Simulation summary

[r2SCANh] potassium silicide K4Si23 (Pm-3n, #223): Debye temperature (Θ_D) = 594 K; vs lab value: Debye temperature 577 K (type-I clathrate)
[HSE06+D3] V2AlC MAX phase (P63/mmc): Debye temperature (Θ_D) = 789 K; vs lab value: Debye temperature 658 K (polycrystal, calorimetric, low-temperature heat capacity)
[HSEsol] tetragonal silver gallium sulfide: Debye temperature (Θ_D) = 269 K; vs lab value: Debye temperature 255 K (T → 0 K)
[HSE06] barium bismuth iron sulfide Ba2BiFeS5 (Pnma, #62): Debye temperature (Θ_D) = 218 K
[HSEsol] sodium vanadium oxide NaV2O4 (C2/c, #15): Debye temperature (Θ_D) = 387 K
[r2SCANh] AlB2-type tantalum diboride: Debye temperature (Θ_D) = 662 K; vs lab value: Debye temperature 545 K
[HSE06+D3] AlTi2N MAX phase: Debye temperature (Θ_D) = 818 K; vs lab value: Debye temperature 600 K (211 MAX phase, diffraction)
[PBE0] lanthanum gold germanide LaAu2Ge2 (I4/mmm, #139): Debye temperature (Θ_D) = 245 K
[HSE06+D3] chalcopyrite CdGeAs2 (I-42d): Debye temperature (Θ_D) = 276 K; vs lab value: Debye temperature 241 K (calorimetric, specific heat)
[HSEsol] chalcopyrite zinc germanium arsenide: Debye temperature (Θ_D) = 341 K; vs lab value: Debye temperature 263 K (from elastic constants)
[PBE0] intermetallic LaIn3 (Pm-3m, #221): Debye temperature (Θ_D) = 236 K; vs lab value: Debye temperature 194 K (calorimetric, specific heat at 1.5-4.2 K)
[r2SCANh] hexagonal tungsten carbide: Debye temperature (Θ_D) = 671 K; vs lab value: Debye temperature 617 K (from elastic constants, per gram-atom basis, average or preferred value)
[PBE0] LiYF4 (I41/a): Debye temperature (Θ_D) = 436 K
[HSE06] Co2Al5 (P63/mmc): Debye temperature (Θ_D) = 643 K; vs lab value: Debye temperature 601 K (single crystal, calorimetric, relaxation calorimetry)
[PBE0] zinc-blende CdS (F-43m): Debye temperature (Θ_D) = 227 K; vs lab value: CdS (wurtzite, P63mc): Debye temperature 219 K (0 K)
[r2SCAN0] lutetium nickel silicide LuNiSi3 (Cmmm, #65): Debye temperature (Θ_D) = 513 K
[B3LYP] ferroelectric LiTaO3 (R3c): Debye temperature (Θ_D) = 524 K; vs lab value: Debye temperature 452 K (diffraction, tantalum-rich crystal, X-ray Debye-Waller factor)
[HSE06] Ba2Cu3O4Cl2 (I4/mmm): Debye temperature (Θ_D) = 303 K
[B3LYP] zinc-blende AlP (F-43m): Debye temperature (Θ_D) = 581 K; vs lab value: Debye temperature 687 K (300 K)
[HSEsol] LiIn (Fd-3m): Debye temperature (Θ_D) = 259 K
[HSE06] B2 InPd: Debye temperature (Θ_D) = 245 K
[r2SCAN0] B6P (R-3m): Debye temperature (Θ_D) = 1429 K; vs lab value: Debye temperature 1160 K (boron carbide type, from elastic constants, sound velocities)
[HSE06+D3] stibnite antimony trisulfide: Debye temperature (Θ_D) = 250 K; vs lab value: Debye temperature 310 K (orthorhombic)
[PBE0] marokite (Mn2CaO4): Debye temperature (Θ_D) = 611 K
[HSEsol] molybdenum: Debye temperature (Θ_D) = 504 K; vs lab value: Debye temperature 379 K (calorimetric)
[PBE0] Ti3AlC2 (P63/mmc): Debye temperature (Θ_D) = 835 K; vs lab value: Debye temperature 758 K (polycrystal, from elastic constants, ultrasonic pulse-echo)
[r2SCANh] zinc-blende ZnS (F-43m, #216): Debye temperature (Θ_D) = 364 K; vs lab value: Debye temperature 315 K (zincblende)
[r2SCANh] sodium bromate (P213, #198): Debye temperature (Θ_D) = 321 K; vs lab value: Debye temperature 247 K
[PBE0] tellurobismuthite (bismuth telluride): Debye temperature (Θ_D) = 119 K; vs lab value: Debye temperature 165 K (from elastic constants, ultrasound)
[PBE0] hcp scandium (P63/mmc, #194): Debye temperature (Θ_D) = 431 K; vs lab value: Debye temperature 360 K (low-temperature value)
[HSEsol] germanium: Debye temperature (Θ_D) = 382 K; vs lab value: Debye temperature 360 K (diamond, mean value)
[B3LYP] neodymium nickel boride Nd3Ni13B2 (P6/mmm, #191): Debye temperature (Θ_D) = 368 K; vs lab value: Debye temperature 285.9 K (calorimetric)